| Formula | Symmetry | Case | Functional | Calculated band-gap energy [eV] | observed |
|---|---|---|---|---|---|
| ZrO₂ | Pbca, no. 61 | - | PBEsol | 3.80 | ZrO2 (P21/c): band gap = 5.5 eV |
| ZrSe2 | I-42d | - | HSE06 | 2.41 | ZrSe2 (P-3m1): band gap = 1.18 eV |
| Y₅ScN₆ | C2/m, no. 12 | - | r2SCAN | 0.54 | - |
| K3F2Br | Immm | +3% uniaxial strain along [100] | r2SCAN | 5.30 | - |